Computed values

tetragonal cesium superoxide (biaxial ε_∥ = +2.4%, (001) plane) was studied in r2SCAN (remark: without LO-TO splitting), where its highest phonon wavenumber at q = 0 (without LO–TO splitting) equals 1194 cm^-1. As measured, unstrained CsO2 (I4/mmm) has a highest zone-centre phonon of 1137 cm⁻¹ (300 K, Raman).

RbInHf2O6 (P4/mmm) was studied in PBEsol (remark: without LO-TO splitting), where its highest phonon wavenumber at q = 0 (without LO–TO splitting) equals 688 cm^-1.

tetragonal LiAlTiSe4 (I-4) was studied in SevenNet-l3i5+D3(BJ) (machine-learned potential) (remark: without LO-TO splitting), where its highest phonon wavenumber at q = 0 (without LO–TO splitting) equals 359 cm^-1.

monoclinic C14H8S6 (P21/c) was studied in rVV10 (remark: doubtful: the cell isn't fully relaxed; without LO-TO splitting), where its highest phonon wavenumber at q = 0 (without LO–TO splitting) equals 3182 cm^-1.

monoclinic C8H2I4O4 (C2/m) was studied in r²SCAN+D3(BJ) (remark: without LO-TO splitting), where its highest phonon wavenumber at q = 0 (without LO–TO splitting) equals 2681 cm^-1.

Within LDA, CaMgGe (P-62m) (remark: without LO-TO splitting) is found to have a highest phonon wavenumber at q = 0 (without LO–TO splitting) of 292 cm^-1.

tetragonal FeRh4Zn2Sn (P4/mmm) was studied in PBEsol (remark: without LO-TO splitting), where its highest phonon wavenumber at q = 0 (without LO–TO splitting) equals 251 cm^-1.

delafossite silver indium oxide (R-3m) was studied in LDA (remark: without LO-TO splitting), where its highest phonon wavenumber at q = 0 (without LO–TO splitting) equals 624 cm^-1. Experiment gives it a highest zone-centre phonon of 614 cm⁻¹ (3-layer polytype, powder, Raman).

Within PBEsol+D3, tetragonal carbon dioxide (P42/mnm) (at a pressure of 1 GPa) (remark: without LO-TO splitting) is found to have a highest phonon wavenumber at q = 0 (without LO–TO splitting) of 2364 cm^-1. Experimentally, CO2 (alpha-CO2 (cubic), Pa-3) has a highest zone-centre phonon of 2344 cm⁻¹ (film, 65 K, infrared transmission spectroscopy).

tetragonal WFe2Pt (I-4m2) was studied in SevenNet-l3i5 (machine-learned potential) (remark: without LO-TO splitting), where its highest phonon wavenumber at q = 0 (without LO–TO splitting) equals 217 cm^-1.

tetragonal MnNi2Al (P4/mmm) was studied in PBEsol (remark: without LO-TO splitting), where its highest phonon wavenumber at q = 0 (without LO–TO splitting) equals 347 cm^-1.

Within MACE-MPA-0 (machine-learned potential), MgPbMo2O8 (I-4) (remark: without LO-TO splitting) is found to have a highest phonon wavenumber at q = 0 (without LO–TO splitting) of 846 cm^-1.